Ti5FeSb2 (I4/mcm): calculated and measured properties

Volume
- calculated, r²SCAN: 17.38 Å³/atom
- experiment: 17.76 Å³/atom (diffraction)